First-principles data

MgCd2ZnS4 (space group P3m1, No. 156), +1.5% biaxial (0001) strain at constant perpendicular cell length
functional: GGA-PBEsol
static ε_r: 9

MgS3 (space group P-42_1m, No. 113)
functional: GGA-PBEsol
static ε_r: 10

SiSe2 (space group Ibam, No. 72), +0.75% (100) biaxial strain
functional: PBE+D3(BJ)
static ε_r: 7

cubic CdF2, uniaxial ε_[110] = -4.5%, ε_⊥ = 0
functional: GGA-PBEsol
static ε_r: 7
observed: unstrained CdF2 (Fm-3m): static permittivity 8.33 (300 K, at 0.1-10 MHz)

AlBN2 (space group Cm, No. 8), -0.8% (100) biaxial strain
functional: GGA-PBEsol
static ε_r: 9

6H-SiC (space group P63mc), started as P63mc (form 2)
functional: GGA-PBEsol
static ε_r: 11
observed: static permittivity 9.7 (6H)

Mg2ZnO3 (space group P-3m1), +0.8% uniaxial strain along [0001]
functional: GGA-PBEsol
static ε_r: 15

ordered MoSe1.25Te0.75 (space group Pm, No. 6), -1% (001) biaxial strain
functional: PBE+D3(BJ)
remark: doubtful
static ε_r: 17

alpha-CdIn2Se4, uniaxially strained by -1.2% along [100]
functional: GGA-PBEsol
remark: doubtful
static ε_r: 12

rock-salt CsCl (space group Fm-3m)
functional: LDA
static ε_r: 5
observed: CsCl (Pm-3m): static permittivity 7.2 (table mostly at 300 K)

ZnO (space group P4_2/mnm, No. 136)
functional: PBE+D3(BJ)
remark: doubtful
static ε_r: 10
observed: ZnO (P63mc): static permittivity 9.26

HfPtSi (space group F-43m, No. 216), +2% biaxial (110) strain at constant perpendicular cell length
functional: GGA-PBE
static ε_r: 20

Hf4S7Se (space group P3m1), -2.25% biaxial strain in the (0001) plane, other dimensions held
functional: PBE+D3(BJ)
remark: doubtful
static ε_r: 34

HfSiO4 (space group Cmmm, No. 65)
functional: GGA-PBEsol
static ε_r: 22
observed: HfSiO4 (I41/amd): static permittivity 9.71 (powder, LCR meter at 1 MHz)

CaCdZnS3 (space group P3m1, No. 156)
functional: GGA-PBE
static ε_r: 10

TiGeO4 (space group Cmmm, No. 65)
functional: GGA-PBEsol
remark: doubtful
static ε_r: 66